Calculated properties

## SnPb2S3 (space group I4/mmm), -0.75% [001] uniaxial strain
LDA results
volume per atom: 23.9 A^3/atom

## pyrite-type MgO2
HSE06@PBE results
calculated direct band gap: 6.696 eV
observed: MgO2 (Pa-3): optical gap = 4.41 eV (nanostructure, UV-Vis absorption)

## InGaP2 (space group P3m1), at 6 GPa
vdW-DF2 results
calculated direct band gap: 0.399 eV
observed: Ga0.5In0.5P (alloy, F-43m) at ambient pressure: band gap = 1.92 eV (298 K, totally disordered alloy, near 1:1 Ga:In)

## CrMoO6 (space group P4/mmm), in the unit cell of WMoO6
PW91+U results
DOS near EF (about ±0.2 eV): 0.610 states/eV per atom
largest on-site spin moment: 1.749 μ_B

## rhombohedral Sb (space group R-3m), at 3 GPa
PBE+D3(BJ) results
volume per atom: 28.5 A^3/atom
observed: Sb (R-3m) at ambient pressure: volume = 30.14 Å³/atom (diffraction)

## AuBr, ultrathin sheet, uniaxially strained in-plane by +6%, normal to a shortest lattice vector, remaining dimensions unchanged
HSEsol results
EA: 2.95 eV

## MoTe2, ultrathin sheet, isotropic in-plane strain of +1.5%
MACE-MPA-0 (machine-learned potential) results
strain energy: 4.484 meV per atom
average in-plane stress σ2D (+ tensile, − compressive): 1.236 N/m

## SnSi3O8 (space group R3m)
GGA-PBEsol results
remark: doubtful: it includes the strain energy of another functional's geometry
formation energy from the elements: -2.32 eV per atom

## SnSi4C5 (space group I-4m2), (100) plane strained biaxially by +0.75%
LDA results
remark: doubtful
directional harmonic mean hole mass ⟨1/mh*⟩⁻¹: 0.539 mₑ

## L11 PtCu (space group R-3m), (0001) plane strained biaxially by +0.5%
GGA-PBEsol results
average Fermi velocity: 7.323 10⁵ m/s
strain energy: 0.732 meV per atom
mean in-plane normal stress in the tension-positive convention: 2.010 GPa

## CaSiO3 (space group R-3c)
rSCAN results
volume per atom: 9.1 A^3/atom
observed: CaSiO3 (P-1): volume = 12.18 Å³/atom (diffraction)

## Pd3Cu3Sn2 (space group R3m)
PET-OMat-S (machine-learned potential) results
remark: without LO-TO splitting
top zone-centre optical mode: 195 1/cm